compound, space group, system, theory, average volume per atom [Å³/atom], lab value
InAl2Sb3, #119, -, PBEsol, 31.0, -
WSiC2, #156, -, PBEsol, 11.5, -
ordered Hg0.5Zn0.5S, #8, +3% uniaxial deformation along [010], LDA, 21.9, -
Gd2Fe14Zn3C2, #12, -, PBE+U, 12.9, -
Ge2Ga2Te5, #164, -, rev-vdW-DF2, 27.2, -
EuTiO3 (europium titanium oxide), #221, -, PBE, 12.1, volume 11.91 Å³/atom (diffraction)
InC, #225, -, SevenNet-l3i5 (machine-learned potential), 14.2, -
PtNi3Si4, #146, -1.5% isotropic strain within the (0001) plane, PET-OMAD-S (machine-learned potential), 11.9, -
Zr2HfO6, #139, -, vdW-DF-cx, 10.9, -
Ga3PAs2, #119, -, PBE, 22.7, -
CaF2 (calcium difluoride), #123, -, PW91, 14.0, "CaF2 (Fm-3m): volume 13.50 Å³/atom (100 K, diffraction)"
CoPt3Al6, P3m1, +0.8% biaxial strain in the (0001) plane, PBEsol, 15.4, -